## CaMgAsI [Pmm2]
PBEsol results
remark: doubtful: it includes the strain energy of another functional's geometry
heat of formation: -0.90 eV/atom

## CuGaAl [Fmmm]
PET-MAD-S 1.6 (machine-learned potential) results
wavenumber of the lowest-lying optical phonon at the Brillouin zone centre (negative if imaginary): 78.10 cm⁻¹

## manganese disulfide [Pa-3]
RPBE results
D(E) averaged from about 0.4 eV below to about 0.4 eV above EF: 0.384 states/eV per atom
spin polarization P close to the Fermi level: -92.15 %
highest spin magnetic moment among all atomic sites: 1.267 μ_B
expt.: MnS2 (pyrite, Pa-3): ordered moment 5 μB (for Mn)

## Mg5S2Se2Te [Imm2]
SevenNet-l3i5 (machine-learned potential) results
G_Hill: 17.59 GPa
Young's modulus (Voigt–Reuss–Hill average): 46.65 GPa
Poisson's ratio (Voigt–Reuss–Hill average): 0.326
polycrystalline longitudinal sound velocity: 4.811 km/s
isotropic aggregate VS: 2.442 km/s
Debye temperature from elastic wave velocities: 273.2 K

## Ca2AlBiO6 [Fm-3m]
SevenNet-l3i5 (machine-learned potential) results
cell volume per atom: 12.6 Å³ per atom

## RhNiCu [I4mm], +2% biaxial strain in the (001) plane
PBE results
lattice parameter along the a axis: 2.702 Å
unit cell dimension c: 10.34 Å
theoretical density: 9.900 g cm⁻³
mean NN distance: 2.531 Å
shortest Rh–X distance (X in the first shell): 2.554 Å
distance from Rh to its farthest first-shell neighbor: 2.702 Å

## 2H-MoTe2 [P63/mmc], +3% biaxial strain in the (0001) plane
GW (G0W0 from PBE) results
calculated bandgap energy: 0.83 eV
expt.: unstrained MoTe2 (2H, P63/mmc): band gap 0.88 eV (300 K, infrared measurement at ambient conditions)

## AuBiSeTe [P3m1], at 2 GPa
WC results
cell volume per atom: 28.4 Å³ per atom

## In2SbBi [R3m], -0.8% biaxial strain in the (0001) plane
PBE+D3(BJ) results
cell volume per atom: 36.6 Å³ per atom

## InCuOTe [Pmm2]
WC+SOC results
D(E) averaged from about 0.2 eV below to about 0.2 eV above EF: 0.297 states/eV per atom
mean Fermi speed: 3.895 10⁵ m/s

## gallium(II) selenide, ultrathin sheet, +0.75% biaxial strain in its plane
PBEsol+D3 results
CBM depth below vacuum: 3.85 eV

## CrBi2S2Te2, sheet, +1.5% biaxial strain in its plane
PBE results
net spin moment: 0.57 μ_B/atom

## Mo2V2S5Se3 [P3m1], +0.8% uniaxial strain along [1-100]
PBE+D3(BJ) results
net spin moment: 0.14 μ_B/atom

## Zr2CO [P4/mmm]
r2SCAN results
bulk modulus: 231 GPa

## HfTi3O8 [C2/m], +0.75% uniaxial strain along [001]
PBE results
cell volume per atom: 11.2 Å³ per atom

## Sn3S2Se4 [P-3m1], P-3m1 order with 17% unlike pairs
PBE+D3(BJ) results
heat of formation: -0.41 eV/atom